r2SCAN50 gives Cu2Se (space group P43212) a calculated bandgap energy of 3.6 eV. Measurements on Cu2Se (phase not stated) find a band gap of 1.4 eV.
evGW@r2SCAN gives InK$_{3}$Br$_{4}$ (space group I4/mmm) (+3.6% biaxial (001) strain at constant perpendicular cell length) a calculated bandgap energy of 5.2 eV.
r2SCAN predicts that Sn$_{3}$Ca$_{2}$O$_{8}$ (space group C2/m) (-1% [010] uniaxial strain) has a calculated bandgap energy of 3.3 eV.
HISS gives SrNa$_{2}$SiO$_{4}$ (space group I$\bar{4}$2m) a calculated bandgap energy of 6.7 eV.
r2SCAN+rVV10 predicts that Cr$_{3}$V$_{2}$ (space group I4/mmm) (biaxial ε$_{∥}$ = +0.5%, (110) plane) has a calculated bandgap energy of 0.0 eV.
HSE06+D3 gives GaCl$_{2}$I (space group P$\bar{1}$) (at a pressure of 0.5 GPa) a calculated bandgap energy of 4.4 eV.
HSE06 predicts that GaSbS$_{2}$ (space group P2/c) has a calculated bandgap energy of 0.0 eV.
LDA gives ScAgSe$_{2}$ (space group R$\bar{3}$m) a calculated bandgap energy of 0.8 eV.
r2SCAN predicts that BaNiBiO6 (space group P312) (on the lattice of BaPtBiO6) has a calculated bandgap energy of 0.0 eV.
HSE06 gives RhNa$_{2}$CsCl$_{6}$ (space group R$\bar{3}$) (at a pressure of 6 GPa) a calculated bandgap energy of 3.6 eV.
HSE06+D3(BJ) predicts that TiSe3 (space group P21/m) (remark: doubtful: the gap is so narrow that the bands may be crossed or inverted) has a calculated bandgap energy of 0.1 eV.
rVV10 gives Sn2TaSe4Te2 (space group C2/m) (-1% biaxial strain in the (001) plane) a calculated bandgap energy of 0.0 eV.
r2SCAN+SOC predicts that ordered Sc$_{2}$P$_{0.5}$As$_{0.5}$Bi (space group P2/m) (+5.4% [010]/[001] shear strain) has a calculated bandgap energy of 0.0 eV.
QSGW gives ordered ZrSi$_{0.5}$Ge$_{0.5}$O$_{4}$ (space group I$\bar{4}$m2) (biaxial ε$_{∥}$ = -1%, (110) plane) a calculated bandgap energy of 8.2 eV.
SCAN gives Ga$_{2}$AuZr (space group P4/mmm) a calculated bandgap energy of 0.0 eV.
WC predicts that ordered Cd$_{0.5}$Zn$_{0.5}$S$_{0.5}$Se$_{0.5}$ (space group P6$_{3}$mc) has a calculated bandgap energy of 1.0 eV. When Cd0.5Zn0.5S0.5Se0.5 (wurtzite, P63mc) is measured, the band gap is 2.43 eV (film, 300 K, optical transmission).
HSE06 gives SrBa$_{2}$O$_{3}$ (space group Immm) (-1.5% [010] uniaxial strain) a calculated bandgap energy of 3.4 eV.
mBJ predicts that Ga$_{2}$CaSiN$_{4}$ (space group I$\bar{4}$2m) has a calculated bandgap energy of 3.0 eV.
HSE06 gives GaTlSrP$_{2}$ (space group C2/m) a calculated bandgap energy of 0.4 eV.
HSE06 predicts that Ga$_{4}$In$_{3}$NAs$_{6}$ (space group Cm) has a calculated bandgap energy of 0.2 eV.
PBEsol gives N$_{2}$S$_{3}$O$_{2}$ (space group C2/c) a calculated bandgap energy of 1.4 eV.
HSE06 gives GaZnHf$_{4}$ (space group I422) a calculated bandgap energy of 0.0 eV.
PBE0 predicts that monoclinic In$_{4}$AlGaP$_{2}$As$_{4}$ (space group No. 8) (+0.75% isotropic strain within the (001) plane) (remark: doubtful: the k-mesh, or the interpolation on it, may be too coarse) has a calculated bandgap energy of 1.4 eV.
vdW-DF-cx predicts that CoCaOS (space group Cmc2$_{1}$) (+1.5% [010]/[100] shear strain) (remark: doubtful: the gap is so narrow that the bands may be crossed or inverted) has a calculated bandgap energy of 0.1 eV.